DFT results

compound	space group	system	experimental value	functional	remark	result
orthorhombic HfSi (hafnium monosilicide)	Cmmm	-	-	rSCAN	-	density of states within about 0.2 eV of the Fermi level 0.437 states/eV per atom
tetragonal CoNiSi2	P4/mmm	-	-	DFT-PBEsol	-	density of states within about 0.2 eV of the Fermi level 0.532 states/eV per atom; mean Fermi velocity 4.013 10⁵ m/s
cubic In3Li	Pm-3m	-	-	DFT-PBEsol	-	density of states within about 0.2 eV of the Fermi level 0.422 states/eV per atom
rhombohedral Bi2FeO6Sc	R3	lattice fixed to that of Bi2FeAlO6	-	DFT-PBE	-	density of states within about 0.2 eV of the Fermi level 0.949 states/eV per atom; spin polarisation near the Fermi level -24.91 %
orthorhombic ordered NiGa0.5Al1.5	Pmmm	at 3 GPa	-	WC	-	density of states within about 0.2 eV of the Fermi level 0.492 states/eV per atom
monoclinic GeMoNb2Si5	Cm	-	-	DFT-PBEsol	-	density of states within about 0.2 eV of the Fermi level 0.268 states/eV per atom
monoclinic N3Nb2Ta	Cm	-	-	DFT-PBE	doubtful	density of states within about 0.2 eV of the Fermi level 0.080 states/eV per atom
fcc elemental lithium	-	-	Li (bcc, Im-3m): shear modulus 4.24 GPa (298 K), Young's modulus 11.47 GPa (83 K)	DFT-PBE	-	density of states within about 0.2 eV of the Fermi level 0.496 states/eV per atom; mean Fermi velocity 7.975 10⁵ m/s; shear modulus (Hill average) 5.62 GPa; Young's modulus (Hill average) 14.86 GPa; elastic constant C11 16.39 GPa; elastic constant C12 12.70 GPa
A15 GaNb3	Pm-3n	+3% [001] uniaxial strain	-	DFT (LDA)	-	density of states within about 0.2 eV of the Fermi level 1.474 states/eV per atom
orthorhombic ZrSi (zirconium monosilicide)	Cmmm	lattice fixed to that of TiSi	-	DFT (LDA)	-	density of states within about 0.2 eV of the Fermi level 0.342 states/eV per atom
Pd (palladium)	-	biaxially strained by +2% in the (001) plane	-	DFT (LDA)	-	density of states within about 0.2 eV of the Fermi level 2.094 states/eV per atom; mean Fermi velocity 3.003 10⁵ m/s
orthorhombic O4SiW	Cmmm	lattice fixed to that of SiGeO4	-	revTPSS	doubtful	density of states within about 0.2 eV of the Fermi level 0.307 states/eV per atom
ZrTi2PdSi4	Pmmm	-	-	LDA (VWN)	-	density of states within about 0.2 eV of the Fermi level 0.641 states/eV per atom
In2TeP	Imma	-	-	DFT (LDA)	-	density of states within about 0.2 eV of the Fermi level 0.218 states/eV per atom
orthorhombic ordered PtGe0.5Si0.5	Pmc2_1	biaxially strained by +3% in the (001) plane	-	PW91	-	density of states within about 0.2 eV of the Fermi level 0.299 states/eV per atom
Mo (molybdenum)	-	-	shear modulus 125.6 GPa, Young's modulus 343 GPa (298 K, wire), C11 463 GPa (single crystal, 293 K), C12 172.4 GPa (single crystal, 298 K, adiabatic)	optB86b-vdW	-	density of states within about 0.2 eV of the Fermi level 0.626 states/eV per atom; mean Fermi velocity 7.954 10⁵ m/s; shear modulus (Hill average) 123.3 GPa; Young's modulus (Hill average) 321.6 GPa; elastic constant C11 482.1 GPa; elastic constant C12 169.7 GPa
orthorhombic BiMnSn	Fmmm	biaxially strained by -0.75% in the (010) plane	-	DFT (LDA)	-	density of states within about 0.2 eV of the Fermi level 0.603 states/eV per atom; spin polarisation near the Fermi level -12.94 %; largest spin moment on one atom 3.296 μB; energy relative to the unstrained cell 0.981 meV/atom; mean in-plane stress, positive in tension -0.951 GPa
cubic CuCl2 (copper dichloride)	Fm-3m	-	-	DFT (LDA)	-	density of states within about 0.2 eV of the Fermi level 1.489 states/eV per atom; mean Fermi velocity 1.840 10⁵ m/s
rhombohedral CGe2Pb	R3m	biaxially strained by +1.6% in the (11-20) plane	-	LAK	-	density of states within about 0.2 eV of the Fermi level 0.085 states/eV per atom
tetragonal Co3Fe4Pd	P4/mmm	-	-	revPBE	-	density of states within about 0.2 eV of the Fermi level 0.931 states/eV per atom; spin polarisation near the Fermi level -67.87 %; largest spin moment on one atom 2.866 μB
trigonal Sb2SrZn2	P-3m1	-	-	PW91	-	density of states within about 0.2 eV of the Fermi level 0.038 states/eV per atom
trigonal AuBiSe2	P3m1	-	-	PBE+D3	-	density of states within about 0.2 eV of the Fermi level 0.252 states/eV per atom; mean Fermi velocity 4.095 10⁵ m/s
orthorhombic In2Ni3Zn3	Pmm2	-	-	DFT-PBE	-	density of states within about 0.2 eV of the Fermi level 0.527 states/eV per atom
cubic Ta (elemental tantalum)	Fm-3m	-	-	DFT-r2SCAN	-	density of states within about 0.2 eV of the Fermi level 1.183 states/eV per atom; mean Fermi velocity 5.570 10⁵ m/s
hexagonal MnBi (manganese bismuthide)	P6_3/mmc	-2.25% biaxial (11-20) strain at constant perpendicular cell length	MnBi (P63/mmc): ordered moment 3.9 μB (for Mn, at 5 K, by neutron diffraction, on a single crystal)	AM05	-	density of states within about 0.2 eV of the Fermi level 0.568 states/eV per atom; mean Fermi velocity 4.872 10⁵ m/s; spin polarisation near the Fermi level -3.42 %; largest spin moment on one atom 3.282 μB; energy relative to the unstrained cell 11.71 meV/atom; mean in-plane stress, positive in tension -3.908 GPa
monoclinic Au2CoNiSn4	C2/m	biaxially strained by -3% in the (001) plane	-	DFT-r2SCAN	-	density of states within about 0.2 eV of the Fermi level 0.436 states/eV per atom; energy relative to the unstrained cell 17.20 meV/atom; mean in-plane stress, positive in tension -4.756 GPa
cubic AlNbRu2	Fm-3m	at 1.5 GPa	-	DFT-PBEsol	-	density of states within about 0.2 eV of the Fermi level 0.081 states/eV per atom; Drude plasma energy (mean over directions) 1.632 eV; resistivity times mean free path, ρλ (mean over directions) 79.77 10⁻¹⁶ Ω m²
orthorhombic Ga4La2NiPd	Amm2	+0.5% [010] uniaxial strain	-	DFT-PBEsol	-	density of states within about 0.2 eV of the Fermi level 0.670 states/eV per atom; energy relative to the unstrained cell 0.183 meV/atom; uniaxial stress, positive in tension 0.642 GPa
SnWS3Se	P3m1	-	-	DFT-PBE	-	density of states within about 0.2 eV of the Fermi level 0.270 states/eV per atom
tetragonal CoRuSi2	P4/mmm	-	-	DFT (LDA)	-	density of states within about 0.2 eV of the Fermi level 0.463 states/eV per atom
hcp aluminium	P6_3/mmc	-	Al (Fm-3m): shear modulus 25.5 GPa (293 K, 99.99% purity), Young's modulus 70 GPa (bulk)	DFT-PBE	-	density of states within about 0.2 eV of the Fermi level 0.429 states/eV per atom; mean Fermi velocity 14.70 10⁵ m/s; shear modulus (Hill average) 22.28 GPa; Young's modulus (Hill average) 60.98 GPa; elastic constant C11 122.3 GPa; elastic constant C12 59.29 GPa
orthorhombic FeMnNiPt	Pmmm	-	-	r2SCAN+rVV10	-	density of states within about 0.2 eV of the Fermi level 0.524 states/eV per atom; mean Fermi velocity 4.676 10⁵ m/s; spin polarisation near the Fermi level -33.90 %; largest spin moment on one atom 3.829 μB